Calculations on BiS2 (C2/m) with an optimally tuned hybrid (PBE-based, with a spin-orbit correction) yield a calculated direct–fundamental bandgap difference (optimally tuned hybrid functional) of 0.06 eV.
Calculations on calcite-type aluminum orthoborate (R-3c, rhombohedral) with HSE06+D3 yield an atomic volume of 8 Å3/atom. In the lab, it shows a volume of 7.91 Å³/atom (diffraction).
With r2SCAN+rVV10, we obtain for As2Te2Se (P21/c) an atomic volume of 29 Å3/atom.
With r2SCAN meta-GGA, we obtain for La1 N7 Sm2 Th4 (P1, triclinic) a width of the transparency window above the lowest plasmon of 0.47 eV, an energy width of the hyperbolic regime of 0.00 eV, a chroma in the L*a*b* color space of 55, a L* of 41, an a* (+ red, − green) of 55 and a b* of -4.
With r2SCAN meta-GGA, we obtain for B6 Os1 Re1 Ru1 (Ama2, orthorhombic) a net spin moment of 0.0 μB per atom.
With r2SCAN+U, harmonic, we obtain for Cu3 Hf1 O11 Ta3 (R-3c, rhombohedral) a lowest optical phonon frequency at Γ from r2SCAN+U (negative if imaginary) of -15 cm^-1, a r2SCAN+U wavenumber of the highest optical mode at Γ excluding the non-analytical term of 875 cm^-1, a r2SCAN+U frequency of the lowest cell-doubling zone-boundary phonon (imaginary modes listed as negative) of -15 cm^-1, a lowest phonon frequency ω_min in r2SCAN+U (negative if imaginary, otherwise set to 0) of -15 cm^-1 and a maximum phonon frequency (r2SCAN+U) of 885 cm^-1.
Calculations on O8 Sn3 Zr1 (P2, monoclinic) with DD-r2SCANH with spin-orbit coupling yield a DD-r²SCANH direct–fundamental gap difference Eg,dir − Eg of 0.05 eV.
Calculations on Al1 Ba4 Ga5 O12 Te1 (I-4, tetragonal) with r2SCAN meta-GGA yield an elastic shear modulus of 31 GPa and a Young's modulus of elasticity of 83 GPa.
Calculations on PbWO4-III (P21/c) (temperature: 300) with r2SCAN meta-GGA yield a highest principal lattice thermal conductivity (LTC) at 300 K from an r2SCAN phonon BTE calculation of 0.93 W/(m·K), an isotopically pure average lattice thermal conductivity at 300 K (r2SCAN, BTE) of 0.77 W/(m·K), a four-phonon scattering rate of heat-carrying phonons normalized to their total rate at 300 K (Boltzmann equation, r2SCAN functional) of 15.1 %, a Λ at κ_cum/κL = 0.5 (r2SCAN phonon BTE, 300 K) of 1.2 nm, a lattice thermal conductivity κa at 300 K from r2SCAN BTE calculations of 0.58 W/(m·K) and a component of the lattice thermal conductivity tensor along b at 300 K (DFT-r2SCAN, BTE) of 0.93 W/(m·K).
Calculations on the (10-10) surface of Ti4GeB2N2 (P-6m2) with r2SCAN meta-GGA yield an E_surf of 2.1 J/m^2.
With HSE06 hybrid DFT, we obtain for VO (Pmmn) (temperature: 300) a fractional four-phonon scattering rate Γ4/Γ_tot of heat-carrying phonons at 300 K from the HSE06 Boltzmann transport equation (BTE) of 6.0 % and a phonon mean free path at 50% cumulative lattice thermal conductivity at 300 K (BTE, HSE06) of 64.8 nm.
Calculations on Ag1 Cu2 Sc3 Se6 (P31m, trigonal) (temperature: 300) with Boltzmann equation in PET-MAD, on a structure that the potential relaxed and DFT didn't yield an average phonon thermal conductivity at 300 K from Boltzmann transport with an ML potential of 1.03 W/(m·K), a BTE-calculated κ_latt in the direction of easiest heat flow at 300 K (ML interatomic potential) of 1.16 W/(m·K), a smallest principal value of the MLIP-based BTE lattice thermal conductivity tensor at 300 K of 0.78 W/(m·K), a κL anisotropy (max/min) at 300 K from the phonon BTE with an ML potential of 1.49, an average isotopically pure lattice thermal conductivity at 300 K (BTE, machine-learning potential) of 1.03 W/(m·K) and an average phonon linewidth-to-frequency ratio at 300 K from the Boltzmann transport equation with a machine-learned interatomic potential of 6.00 %.
With r2SCAN+rVV10, we obtain for Ag2 S3 Sn1 Te1 Zn1 (Cm, monoclinic) an atomic volume of 24 Å3/atom.
Calculations on Ba2Zr7O16 (R-3) with r2SCAN meta-GGA yield a bulk modulus K of 187 GPa.
Calculations on Be1 O3 Si1 (R-3c, rhombohedral) (temperature: 300, grain: 20, mass of: Be, mass: 1.0) with Boltzmann equation in r2SCAN, with Be's mass set to 1 yield a Tr(κph)/3 at T = 300 K from the phonon Boltzmann equation at the r2SCAN level, with one atomic species assigned a different mass of 17.22 W/(m·K), a maximum directional κL at 300 K from the r2SCAN phonon Boltzmann transport equation with one element's mass modified of 21.58 W/(m·K), a lattice thermal conductivity along the least conductive direction at 300 K (BTE, r2SCAN, one element's atomic mass modified) of 15.04 W/(m·K), a lattice thermal conductivity anisotropy κ_max/κ_min at 300 K with one element's mass changed (BTE, r2SCAN) of 1.43, a r2SCAN BTE isotope-pure κph at T = 300 K, averaged over directions, with one element assigned a different mass of 17.28 W/(m·K) and a mean relative phonon linewidth at 300 K (BTE, r2SCAN, one element's mass changed) of 4.46 %.
With HSE06+D3, we obtain for hafnia (R-3, rhombohedral) an atomic volume of 12 Å3/atom. As measured, HfO2 (P21/c) has a volume of 11.53 Å³/atom (diffraction).
Calculations on Na1 O6 Pb1 V1 Zr1 (R3m, rhombohedral) with r2SCAN meta-GGA yield a net spin moment of 0.0 μB per atom.
Calculations on Ac4 As1 S3 (I4/mmm, tetragonal) with r2SCAN meta-GGA yield a ΔEf of -2.2 eV atom⁻¹.
With r2SCAN+rVV10, we obtain for Ge1 Na1 O5 Ta1(110) (C2/c, monoclinic) an E_surf of 1.2 J/m^2.
With r2SCAN meta-GGA, we obtain for Co1 Ga1 Ge1 (F-43m, cubic) a theoretical density of 7.67 g/cm^3, a formation energy with respect to competing phases of 77 meV/atom, a cohesive energy of 3.87 eV atom⁻¹ and an electronic DOS g(EF) of 0.61 per eV per atom.
With r2SCAN+rVV10, we obtain for Al1 Ga1 Zn2(0001) (R-3m, rhombohedral) an E_surf of 0.7 J/m^2.
Calculations on PbLa2O5 (Pnma) with r2SCAN meta-GGA yield a theoretical density of 6.87 g/cm^3, a formation energy with respect to competing phases of 36 meV/atom and a cohesive energy of 5.83 eV atom⁻¹.
With r2SCAN meta-GGA, we obtain for silicon sesquioxide (P6_322, hexagonal) a ΔEf of -2.6 eV atom⁻¹.
With DD-r2SCANH with spin-orbit coupling, we obtain for yttrium lithium fluoride (I4_1/a, tetragonal) a DD-r²SCANH direct–fundamental gap difference Eg,dir − Eg of 0.00 eV.
Calculations on rhodium(III) oxide (Ia-3, cubic) with DD-RSH-CAM with spin-orbit coupling yield a calculated DD-RSH-CAM direct–fundamental gap difference Eg,dir − Eg of 0.11 eV.
With a fit to the RPA's screening (on r2SCAN's bands), we obtain for Ag1 Al1 Mg2 S4 (I-42m, tetragonal) a range-separation parameter μ of 1.23 Å⁻¹.
With r2SCAN meta-GGA, we obtain for LaNiO3 (R-3c) an atomic volume of 11 Å3/atom. In the lab, it shows a volume of 11.25 Å³/atom (diffraction).
Calculations on B8 Ca1 O16 Sr3 (P-1, triclinic) with r2SCAN meta-GGA yield an atomic volume of 11 Å3/atom.
Calculations on Cu2Mn3S4 (Cc) (temperature: 300) with r2SCAN meta-GGA (remark: without scattering by spins) yield a highest principal lattice thermal conductivity (LTC) at 300 K from an r2SCAN phonon BTE calculation of 2.47 W/(m·K), an isotopically pure average lattice thermal conductivity at 300 K (r2SCAN, BTE) of 2.14 W/(m·K), a lattice thermal conductivity κa at 300 K from r2SCAN BTE calculations of 2.41 W/(m·K), a component of the lattice thermal conductivity tensor along b at 300 K (DFT-r2SCAN, BTE) of 2.47 W/(m·K) and a κL along c at 300 K (r2SCAN-BTE) of 1.53 W/(m·K).
Calculations on Bi1 Hg1 Na1 Sr1 (F-43m, cubic) (temperature: 300, bands: hse06, carriers: holes, doping: 19) with strained cells' levels (r2SCAN, without spin-orbit coupling) yield a hole deformation potential of 1.1 eV.
Calculations on Ba1 Ir2 O6 Sn1 (C2/m, monoclinic) (temperature: 300) with Boltzmann equation in the hybrid HSE06 yield a mean phonon thermal conductivity at 300 K from Boltzmann transport with the HSE06 hybrid functional of 11.85 W/(m·K), a κL along the lowest-κL direction (HSE06, 300 K) of 2.51 W/(m·K), a lattice thermal conductivity anisotropy κ_max/κ_min at 300 K (HSE06) of 7.3, a mean relative phonon linewidth at 300 K (HSE06) of 0.9 % and a HSE06 BTE fraction of phonon thermal conductivity arising from intermode tunneling at 300 K of 2.49 %.
With r2SCAN meta-GGA, we obtain for CoNi (Pmma) a maximum on-site magnetic moment of 2.04 μ_B, a saturation magnetisation μ_0M_s of 1.45 T, a Fermi-level spin polarization magnitude of 52 % and an E(lowest non-FM order) − E(FM) of 102 meV per magnetic atom. In the lab, CoNi (Fm-3m) shows an ordered moment of 1.8 μB (for Co, neutron diffraction) and a saturation moment per atom of 1.2 μB (extrapolated to 0 K and infinite field, magnetic induction).